MnN2S2 (space group P-3m1) / r²SCAN+rVV10 / formation energy: -0.52 eV atom⁻¹
ThSi2-type Si₂Y (space group I4₁/amd) / PET-OMat-S (machine-learned potential) / mean atomic volume: 19.3 Å^3/atom; vs experiment: Si2Y (P6/mmm): volume = 17.53 Å³/atom (diffraction)
GeIn₂P₄Sn (space group Fmm2), (001) biaxial strain, ε = +1.5% / r2SCAN meta-GGA / unit-cell parameter a: 8.081 Å / cell parameter along the b axis: 9.534 Å / unit cell dimension c: 10.06 Å / density ρ: 4.670 g/cc / average nearest-neighbor distance ⟨d_NN⟩: 2.448 Å / minimum first-shell coordination distance d_min of Ge: 2.348 Å
Ir₃PdSc₂Si₄ (space group P-4m2) / HSEsol / average DOS within approximately ±0.2 eV of the Fermi level: 0.285 states/eV per atom
Cr₂Se₈Zr (space group P-3m1) / r²SCAN+rVV10 / average DOS within approximately ±0.4 eV of the Fermi level: 0.574 states/eV per atom
GeLa₂MgO₆ (space group R-3), (0001) biaxial strain, ε = -1% / HSE06 hybrid DFT / computed minimum direct band gap: 6.256 eV / strain energy per atom: 2.875 meV atom⁻¹ / average in-plane stress (tensile positive): -3.717 GPa
Au8Zn2Al (space group C2/m), -3% biaxial strain in the (100) plane / r2SCAN meta-GGA / mean atomic volume: 16.6 Å^3/atom
NiAs-type AuSn, uniaxial [0001] strain of +1.5%, laterally clamped / GGA-PBEsol (remark: doubtful) / strain energy per atom: 2.669 meV atom⁻¹
C₂Pb₂Ta₃Ti (space group P3m1) / HSE06 hybrid DFT / mean atomic volume: 16.0 Å^3/atom
AgFLaSb (space group P4/nmm) / GGA-PBEsol / formation energy: -1.80 eV atom⁻¹
GeSn₄Te₅ (space group R-3m) / r2SCAN meta-GGA / Voigt–Reuss–Hill shear modulus: 32.80 GPa / Hill-averaged Young's modulus: 79.29 GPa / C11: 86.48 GPa / C12: 16.80 GPa / C13: 32.27 GPa / C33: 72.65 GPa
Cs₂I₆NaV (space group P-3m1), [1-100], [0001] shear strain component = +4.5% / DFT-LDA / spin polarisation near the Fermi level: 100 % / highest spin magnetic moment among all atomic sites: 1.876 μB
LuN₄O₂ScTa₂ (space group Fmm2) / HSE06 hybrid DFT / lowest photon energy hν with α ≥ 10 μm⁻¹: 2.922 eV / R(589 nm): 27.00 % / refractive index at 589 nm: 3.163 / imaginary refractive index (589 nm): 0.001 / refractive index at 193 nm: 2.234 / imaginary refractive index (193 nm): 1.812
ClEu₂H₃ (space group P-3m1) / GGA-PBEsol / mean atomic volume: 14.7 Å^3/atom
Ag₄Sr (space group I4/mmm) / r2SCAN meta-GGA / average DOS within approximately ±0.2 eV of the Fermi level: 0.346 states/eV per atom
Al₂NbNi₂Pt₃ (space group P3m1) / MS-B86bl (remark: doubtful: it includes the strain energy of another functional's geometry) / formation energy: -0.64 eV atom⁻¹
Cd₅Se₂Te₅Zn₂ (space group R3m), uniaxial [0001] strain of +2.4%, laterally clamped / HSE06 hybrid DFT / computed band gap: 0.94 eV
AlB₂LuO₆ (space group R-3) / r²SCANh / computed band gap: 7.49 eV
Zr7W6O30 (space group P3) / GGA-PBEsol / formation energy: -2.72 eV atom⁻¹
Co₂PtW (space group I-4m2), FM / GGA-PBEsol / mean atomic volume: 12.6 Å^3/atom
CuFeGa₂Rh₄ (space group P4/mmm) / PET-OMat-S (machine-learned potential) (remark: without LO-TO splitting) / ω_max(Γ): 249 1/cm
Hf₂MoN₆Nb₃ (space group Amm2) / r2SCAN meta-GGA / longest Hf–X distance (X = first-shell neighbor): 2.310 Å
CMn₆O₂ (space group P-31m), pressure: 10 GPa / rev-vdW-DF2+SOC / total magnetic moment per atom: 1.35 Bohr magnetons per atom
S₄Sc₆Te (space group C2/m) / r²SCAN+rVV10 / formation energy: -1.83 eV atom⁻¹